DFT results

Ti2NbMoAl12 (space group Pmmm), neutral Mo-on-Al antisite (site 6 of 6), 32-atom cell, from the pure elements / PET-OMat-S (machine-learned potential) / energy of formation 1.25 eV
GeO2 (space group Pa-3), (001) surface, 9.5 Å film / GGA-PBE / E_vac − E_CBM 5.51 eV
ordered Hf0.75Zr0.25O2 (space group #121), Si substitutional on Hf (site 1 of 2), site fraction 1/6 / GGA-PBEsol / lattice constant a 4.998 Å / unit-cell edge length c 10.35 Å / average bond length at the dopant site (4 nearest neighbors) 1.690 Å / change in average atomic volume -0.930 %
ordered Ga0.5Sc0.5N (space group #160), (11-20) slab, film thickness 8.3 Å / GGA-PBE / calculated band gap 1.57 eV
MgS (space group #186), (10-10) slab, film thickness 10.3 Å / LDA / surface energy 0.79 J/m²
fluorite-type CoSi2 (space group #225), neutral Si interstitial, 48-atom simulation cell / LDA / displacement d_max of the most displaced host atom 2.037 Å
Ca2CuO3 (space group Immm) / optB88-vdW / ΔHf -2.54 eV/atom
orthorhombic perovskite BaZrS3, (001) slab, film thickness 10.5 Å / AM05 (remark: doubtful: it includes the strain energy of another functional's geometry) / surface energy 0.56 J/m²
ZrSnS3Se (space group #156) / HSE06@PBE / calculated largest Eg near the Fermi energy 1.242 eV / calculated HOMO-LUMO gap 1.242 eV
ordered AlP0.6As0.4 (space group #160) / TPSS / calculated band gap 1.32 eV
chalcopyrite CuAlTe2, (110) slab, film thickness 10.8 Å / GGA-PBE / surface energy 0.32 J/m²
HgGeBr3Cl3, 2D slab / r²SCAN (remark: doubtful: it includes the strain energy of another functional's geometry) / mixing enthalpy ΔH_mix with respect to HgGeCl6 and HgGeBr6 in the same 2D structure -8.421 meV/atom
Cs2Rb2WSeO6 (space group #143) / LDA / ΔHf -1.86 eV/atom
W2MoSiGe5 (space group C2) / PW91 (remark: doubtful: it includes the strain energy of another functional's geometry) / enthalpy of mixing ΔH_mix from the C222 end members W2MoSi6 and W2MoGe6 17.28 meV/atom
GaAlN2, (110) film, about 10 Å thick ({100} on the underlying cubic axes), with Y for the outermost Al / HSE06@PBE / calculated direct gap Eg,dir 1.761 eV
Sn3SiGe5C9 (space group #157) / SevenNet-0 (machine-learned potential) / ΔHf 0.53 eV/atom
V3CN2 (space group #164), (10-10) slab, film thickness 7.6 Å / GGA-PBE / average nearest-neighbour interatomic distance 1.913 Å / slab thickness between the outermost nuclei 6.638 Å / separation of the closest pair of atoms 1.805 Å
alpha-Bi2Se3, 2D slab, 1-layer slab / PBE+D3 / calculated band gap 0.95 eV; vs observed: Bi2Se3 (tetradymite-type layered, R-3m): optical gap = 0.58 eV (few layers, film, 4 layers, optical absorption)
ordered InP0.5As0.5 (space group #122), (110) slab, film thickness 6.4 Å / GGA-PBE / average nearest-neighbour interatomic distance 2.590 Å / slab thickness between the outermost nuclei 4.896 Å / separation of the closest pair of atoms 2.542 Å
ordered Sn0.25Si0.25Ge0.5 (space group #156), neutral Si interstitial, 36-atom supercell, elemental reference states / GGA-PBEsol / energy of formation 2.17 eV
PtS2 (space group #164), 2D slab, 1-layer slab / PBE+D3(BJ) / cleavage energy Ecl 0.57 J/m²
CaTiO3 (space group #148) / r2SCAN+rVV10 / mean atomic volume 12.1 Å^3/atom; vs observed: CaTiO3 (Pnma): volume = 11.17 Å³/atom (298 K, diffraction)
Zn3InGaO6 (space group #160), Ge substitutional on In, site fraction 1/4 / PET-OMat-S (machine-learned potential) / ΔE_sub 0.95 eV
B1 CaSe, (001) slab, film thickness 14.7 Å / HSE06@PBE / calculated band gap 3.20 eV; vs observed: bulk CaSe (NaCl type, Fm-3m): band gap = 3.85 eV (single crystal, 2 K, indirect, X conduction band to Gamma valence band)
Li2Ga2TaVS8 (space group #12) / GGA-PBE / net magnetization 0.14 μB per atom
hexagonal close-packed Ir, (0001) slab, film thickness 11.1 Å / r²SCAN / calculated band gap 0.00 eV; vs observed: bulk Ir (fcc, Fm-3m): band gap = 0 eV (a metal, no gap)
Sn3PtSe8 (space group #12), 2D slab, 2L / rev-vdW-DF2 / E_vac − E_VBM 5.99 eV
Bi5SbTe9, neutral Te vacancy (site 5 of 9) in a sheet, 30-atom cell / LAK / E_vac − E_VBM 5.00 eV
SrSc2HfGe2 (space group #107), (100) slab, film thickness 8.5 Å / SevenNet-l3i5 (machine-learned potential) / surface energy 0.70 J/m²
WMoO5 (space group #38), (010) slab, film thickness 5.6 Å / r²SCAN / work function 3.57 eV
TiVO4 (space group I-4m2), (100) surface, 3.8 Å film / GGA-PBE / work function 4.81 eV
CoNiAl2, thin (110)-oriented layer, roughly 10 Å in thickness, outermost Al sites occupied by Mn / GGA-PBEsol / work function 4.48 eV